Simulation summary

- L21 Ni2CuSn, (111) plane strained biaxially by -1%: CHGNet 0.3.0 (machine-learned potential) mean atomic volume 13.2 Å³/atom; vs lab value: unstrained Ni2CuSn (Fm-3m): volume = 13.05 Å³/atom (diffraction)
- ZrW2VSi4 (C2/m, no. 12): r²SCAN density of states N(E) averaged over approximately EF ± 0.2 eV 0.548 states/eV per atom
- CoPd (Pm-3m, no. 221): AM05 total magnetic moment per atom 1.11 Bohr magnetons per atom; vs lab value: CoPd (phase not stated): saturation moment per atom = 1.16 μB
- WTiMo2O8 (Cm, no. 8): PET-OMat-S (machine-learned potential) frequency of the lowest Γ-point optical mode (negative values denote imaginary frequencies) 96.66 cm⁻¹
- ST12 Ge, (001) plane strained biaxially by +0.5%: HSE calculated direct band gap 0.990 eV, harmonic mean of the directional hole effective masses 0.314 m0; vs lab value: unstrained Ge (Fd-3m): hole mass = 0.34 m_e (density-of-states, split-off band included)
- Ga5NPAs3 (Cm, no. 8): HSE mean atomic volume 19.6 Å³/atom
- Sc2HfZr3Al6 (C2), Imm2 order with 33% unlike pairs: N12 density of states N(E) averaged over approximately EF ± 0.4 eV 0.782 states/eV per atom
- VOF3 (Aem2, no. 39): DD-RSH-CAM calculated electronic band gap 6.68 eV
- Zr2CoNiSi2 (C2/m, no. 12), +1.5% strain along [100], no Poisson relaxation: GGA-PBEsol calculated electronic band gap 0.00 eV
- AgCrTeF2 (P4/mmm, no. 123), uud state: r²SCAN calculated electronic band gap 0.00 eV
- PtRu5Al6 (Cmmm, no. 65): GGA-PBEsol mean atomic volume 13.2 Å³/atom
- KO3Br (P21/m): GGA-PBEsol (remark: doubtful) heat of formation -0.75 eV per atom; vs lab value: KO3Br (R3m): formation enthalpy = -86 kcal/mol (single crystal, 298 K)